Simulation summary

Formula & Space group & System & Functional & Remark & Result & experimental value \\
\hline
ordered W$_{0.5}$Mo$_{0.5}$O$_3$ & P4/mmm & pressure: 10 GPa & SCAN & - & calculated E$_{gap}$ 0.21 eV & - \\
PbZnSeTe & P3m1 & - & WC & - & hole effective mass (harmonic mean over directions) 0.339 mₑ & - \\
HfZrSnSe$_6$ & - & 2D sheet & LDA & doubtful: it includes the strain energy of another functional's geometry & formation energy from the elements -0.87 eV/atom & - \\
Ga$_3$PAs$_2$ & P3m1 & - & PW91 & - & calculated E$_g$^dir 0.786 eV & - \\
InGaN2 & P3m1 & +1% biaxial strain in the (0001) plane & GGA-PBE & - & unit-cell parameter a 3.432 Å; lattice parameter c 5.531 Å; density ρ 6.255 g/cm^3; mean nearest-neighbour distance 2.025 Å; shortest N nearest-neighbour distance 1.949 Å; maximum first-shell bond length around nitrogen 2.201 Å & - \\
pentatitanium trisilicide (Ti$_5$Si$_3$) & P6$_3$/mcm & - & GGA-PBE & - & mean atomic volume 15.6 Å³ per atom & volume = 15.57 Å³/atom (diffraction) \\
ordered Hf$_{0.25}$Zr$_{0.75}$Se$_2$ & I$\bar{4}$2m & - & SevenNet-0 (machine-learned potential) & - & mean atomic volume 23.8 Å³ per atom & - \\
lead zirconium oxide (PbZrO$_3$) & I4/mcm & - & GGA-PBEsol & - & m$_e$* 0.30 mₑ & - \\